Q: What does hybrid DFT (HSE06) give for orthorhombic AgYBaSe3 (Cmcm) ((001)-plane biaxial strain: -1%)?
A: The theoretical smallest direct gap is 2.423 eV.

Q: What does GW (G₀W₀@PBE) give for HgBr2 (Cmc21)?
A: The theoretical smallest direct gap is 3.693 eV.
Experimentally, HgBr2 (Cmc21) has a band gap of 3.3 eV.

Q: What does hybrid DFT (HSE06) give for orthorhombic Ga2BPAs2 (Imm2) ((001)-plane biaxial strain: +3%)?
A: The theoretical smallest direct gap is 1.367 eV, the hole mass (harmonic mean over directions) is 0.198 m_e, the energy relative to the unstrained cell is 17.02 meV/atom and the mean in-plane stress, positive in tension is 4.745 GPa.

Q: What does SG4 give for Ba3Ti2O7 (Imm2)?
A: The theoretical smallest direct gap is 2.143 eV.

Task: estimate the r2SCAN+rVV10 result for triclinic Se2S (P1) ((001)-plane biaxial strain: -1.2%).
Answer: theoretical smallest direct gap 1.452 eV

Task: estimate the GLLB-SC result for Cd3Zn2Se3Te2 (Cm) (-0.75% uniaxial strain along [100]).
Answer: theoretical smallest direct gap 1.044 eV

Q: What does hybrid DFT (HSE06) give for rhombohedral InKO2 (R-3m)?
A: The theoretical smallest direct gap is 2.164 eV.

Task: estimate the B1WC result for triclinic GaAgP2SeS5 (P1).
Answer: theoretical smallest direct gap 2.346 eV

Q: What does vdW-DF3-opt1 give for MgTa2O6 (P42/mnm) (+1.5% uniaxial strain along [110])?
A: The theoretical smallest direct gap is 2.949 eV.
As measured, MgTa2O6 (P42/mnm) has an optical gap of 4.28 eV (at an unstated temperature, from the absorption edge in transmission, on a single crystal).

Task: estimate the DFT (r2SCAN) result for famatinite-type GaIn3As4 (I-42m) (under uniaxial strain of +3% in the [001] direction) (remark: doubtful: the gap is so narrow that the bands may be crossed or inverted).
Answer: theoretical smallest direct gap 0.086 eV
As measured, unstrained GaIn3As4 (alloy, F-43m) has a band gap of 0.57 eV (13 K, photoluminescence).

Q: What does hybrid DFT (HSE06) give for rhombohedral Zn2Cd2STe3 (R3m) (cell parameters taken from Mg2Zn2STe3)?
A: The theoretical smallest direct gap is 0.982 eV, the shear modulus (Hill average) is 17.76 GPa, the Young's modulus (Hill average) is 47.83 GPa, the elastic constant C11 is 74.96 GPa, the elastic constant C12 is 38.38 GPa and the elastic constant C13 is 36.79 GPa.

Q: What does rVV10 give for triclinic C6H8N3O5Re (P-1) (pressurized to 4 GPa)?
A: The theoretical smallest direct gap is 3.022 eV.

Task: estimate the hybrid DFT (HSE06) result for B8 BaO ((10-10) plane strained biaxially by -3%, remaining dimensions unchanged).
Answer: theoretical smallest direct gap 3.774 eV, energy relative to the unstrained cell 22.88 meV/atom and mean in-plane stress, positive in tension -6.083 GPa
In experiments on unstrained BaO (NaCl type, Fm-3m), the smallest direct gap is 3.98 eV (single crystal, 2 K, direct gap at X point).

Q: What does DSH give for triclinic Cd2Pb4O4BrCl3 (P1)?
A: The theoretical smallest direct gap is 4.244 eV.

Q: What does hybrid DFT (HSE06) give for Fr3CuAg2P2 (C2/m)?
A: The theoretical smallest direct gap is 1.950 eV and the hole mass (harmonic mean over directions) is 0.882 m_e.

Q: What does GW (G₀W₀@r2SCAN) give for triclinic C20H17ClN2O4 (P1) (pressurized to 8 GPa)?
A: The theoretical smallest direct gap is 4.951 eV.

Q: What does HSE12 give for orthorhombic Bi2Te3 (Fdd2) ((100)-plane biaxial strain: +2%)?
A: The theoretical smallest direct gap is 1.025 eV.
In experiments on unstrained Bi2Te3 (R-3m), the smallest direct gap is 0.18 eV.

Q: What does hybrid DFT (HSE06) give for orthorhombic Mg4CaBaSb4 (Cmme)?
A: The theoretical smallest direct gap is 0.785 eV.

Q: What does r2SCAN+D3(BJ) give for ZrSSe (Cm)?
A: The theoretical smallest direct gap is 0.584 eV.

Task: estimate the MGGAC result for tetragonal ZrHfPb2O6 (P4/mmm).
Answer: theoretical smallest direct gap 2.912 eV

Q: What does revM06 give for tetragonal Hg3Mg2S5 (I-4m2)?
A: The theoretical smallest direct gap is 3.127 eV and the median energy of the optical transitions is 8.340 eV.

Task: estimate the DFT (r2SCAN) result for monoclinic NbTi2KO6 (C2/m).
Answer: theoretical smallest direct gap 0.775 eV

Q: What does DFT (r2SCAN) give for Mg2SiS4 (P-3m1) (+2% uniaxial strain along [11-20])?
A: The theoretical smallest direct gap is 2.774 eV.

Q: What does DFT (r2SCAN) give for orthorhombic Bi2O2S (Pnnm) ((100)-plane biaxial strain: +0.5%)?
A: The theoretical smallest direct gap is 1.603 eV.